InGaAlP3 [P3m1] was studied in PET-MAD-S 1.6 (machine-learned potential), where its min. optical phonon freq. at Γ (imag. as negative) equals 58.11 cm^-1.
tetragonal Ta2WRu [#123] was studied in r2SCAN, where its min. optical phonon freq. at Γ (imag. as negative) equals 99.73 cm^-1.
tetragonal KLaHf2O6 [#121] (ε = +3% along [001], all other strain components zero) was studied in MACE-MPA-0+D3(BJ) (machine-learned potential), where its min. optical phonon freq. at Γ (imag. as negative) equals -85.51 cm^-1.
chalcopyrite AgGaSe2 ((001) biaxial strain, ε = -2.4%) was studied in PBEsol, where its min. optical phonon freq. at Γ (imag. as negative) equals 23.94 cm^-1.
Within LDA, wurtzite ZnO is found to have a min. optical phonon freq. at Γ (imag. as negative) of 87.35 cm^-1.
Within PBE, tetragonal KMgBi [#129] (strained +0.75% in shear between [100] and [001]) is found to have a min. optical phonon freq. at Γ (imag. as negative) of 52.55 cm^-1.
Li2TaNbO6 [P4mm] was studied in SevenNet-l3i5+D3(BJ) (machine-learned potential), where its min. optical phonon freq. at Γ (imag. as negative) equals 51.78 cm^-1.
Within PET-MAD-S 1.6 (machine-learned potential), tetragonal PbZrO3 [#99] ((001) biaxial strain, ε = -0.75%) is found to have a min. optical phonon freq. at Γ (imag. as negative) of -55.00 cm^-1.
In experiments on Al0.5Ga0.5N (alloy, P63mc), the electronic permittivity is 4.4 (film, in the basal plane, infrared ellipsometry). GaAlN2 [P3m1] (+2% uniaxial strain along [0001], other dimensions held) was studied in PBEsol, where its min. optical phonon freq. at Γ (imag. as negative) equals 115.7 cm^-1, its ε_∞ (isotropic average) equals 5.216, its mean long-wavelength refractive index equals 2.284 and its refractive index difference n_e − n_o equals 0.054.
In the lab, unstrained Si3N4 (amorphous) shows an electronic permittivity of 3.8 and a refractive index of 2.02 (at 633 nm). Within PBE, cubic Si3N4 [#227] (fixed Ge3N4 cell) is found to have a min. optical phonon freq. at Γ (imag. as negative) of 221.1 cm^-1, an ε_∞ (isotropic average) of 6.271, a mean long-wavelength refractive index of 2.504 and a refractive index difference n_e − n_o of 0.000.
LaB6 [Pm-3m] (on the lattice of EuB6) was studied in r2SCAN, where its min. optical phonon freq. at Γ (imag. as negative) equals 190.8 cm^-1.
Within r²SCAN+rVV10, 2H graphite (C) ((0001) biaxial strain, ε = +2%) (remark: doubtful) is found to have a min. optical phonon freq. at Γ (imag. as negative) of 39.06 cm^-1.